Calculated properties

Calculations on rocksalt ZrP with anisotropic Eliashberg theory in PBEsol yield a superconducting transition temperature from anisotropic Eliashberg theory of 4.4 K.
Calculations on YNi2 (I4/mmm) with DFT-PBE yield a formation energy from the elements of -0.4 eV per atom.
With rev-vdW-DF2, we obtain for CaSnGe₄Te₆ (Cm) a formation energy from the elements of -0.4 eV per atom.
With r²SCAN+rVV10, we obtain for Ti2InB2 (P-6m2) a theoretical density of 6.02 g cm⁻³, an energy above the convex hull of competing phases of -23 meV per atom, an E_coh of 5.83 eV per atom and a DOS(EF) of 0.26 per eV per atom.
Calculations on NO₂Br (Pmmn) with the Bethe-Salpeter equation for an X-ray absorption spectrum (on r²SCAN's bands) yield a Bethe–Salpeter N 1s photoabsorption cross section at the lowest-energy peak of 9.781 Mb.
With anisotropic Eliashberg theory in PBEsol, we obtain for ZrBeSi (P6₃/mmc) a superconducting transition temperature from anisotropic Eliashberg theory of 0.0 K.
Calculations on Li₂CoP₂ (P4̄m2) with DFT-r2SCAN yield a theoretical density of 2.91 g cm⁻³, an E_coh of 3.22 eV per atom and a DOS(EF) of 0.517 per eV per atom.
Calculations on Na3(SeO3)F (R3m) with DFT-r2SCAN yield a theoretical density of 3.00 g cm⁻³, an energy above the convex hull of competing phases of 81 meV per atom and an E_coh of 3.73 eV per atom.
With r²SCAN+rVV10, we obtain for Cs₂S₂ (Pbam) a formation energy from the elements of -1.2 eV per atom.
With DFT-r2SCAN, we obtain for RbNaI2 (R-3m) a theoretical density of 3.62 g cm⁻³, an energy above the convex hull of competing phases of 21 meV per atom and an E_coh of 2.67 eV per atom.
With r²SCAN+D4, we obtain for 2H-MoSe₂ a theoretical density of 6.61 g cm⁻³ and an energy above the convex hull of competing phases of -232 meV per atom. As measured, it has a density of 6.9 g/cm³.
With r²SCAN, for the best-conducting or the mean polarisation, we obtain for Zr₂CoCu (Fm3̄m) a lowest plasmon energy ħω_p (highest-conductivity or averaged polarization) of 14.54 eV.
With DFT-r2SCAN, we obtain for 6H-BaTiO₃ a formation energy from the elements of -3.4 eV per atom. In the lab, BaTiO3 (P4mm) shows a formation enthalpy of -1659.8 kJ/mol, or -3.4405 eV/atom (298 K).
With Boltzmann equation in r²SCAN, we obtain for OsPS (P2₁/c) (temperature: 300) an isotropic average of the lattice thermal conductivity tensor at 300 K (Boltzmann transport, r2SCAN meta-GGA) of 42.84 W/(m K) and a fraction of the phonon thermal conductivity carried by interband tunneling at 300 K (r2SCAN BTE) of 0.0 %.
Calculations on NaBeF₃ (C222₁) with DFT-r2SCAN yield an electronic part of the relative permittivity (εel) of 1.86.
Calculations on MgRh₂As (Fm3̄m) with DFT-r2SCAN yield a formation energy from the elements of -0.4 eV per atom.
Calculations on NaBi₂InO₆ (P2₁) with DFT-r2SCAN yield a formation energy from the elements of -1.4 eV per atom.
Calculations on Li₃PdH₃ (P4/nmm) with DFT-r2SCAN yield a formation energy from the elements of -0.5 eV per atom.
With r²SCAN+rVV10, we obtain for BaAlSiF (P3m1) a theoretical density of 3.92 g cm⁻³ and an E_coh of 4.63 eV per atom.
With G0W0 from r²SCAN (with r²SCAN's spin-orbit coupling added), we obtain for Mg3Ga2As4 (C2) a calculated smallest direct gap from G0W0 with spin-orbit coupling of 1.77 eV and a calculated difference between the direct and fundamental band gaps (G0W0+SOC) of 0.00 eV.
Calculations on theta-CuAl₂ (compare: structure) with RPBE against the same structure yield a relative energy ΔE_RPBE with respect to the trial's reported lower-energy structure of 21 meV per atom.
With r²SCAN+rVV10, we obtain for RbReO₂Cl₄ (P1) (no spin) a V/N of 24 Å3/atom.
Calculations on LiBF4 (P21) with DFT-r2SCAN yield a V/N of 10 Å3/atom. Measurements on LiBF4 (P3121) find a volume of 12.67 Å³/atom (200 K, diffraction).
With DFT-PBEsol, we obtain for skutterudite IrP₃ (Im3̄) a full-QHA αV/3 at 300 K (PBEsol) of 4.5 ×10⁻⁶ K⁻¹ and a PBEsol thermal expansion mode cancellation ratio −α_neg/α_pos at 300 K of 0.0 %.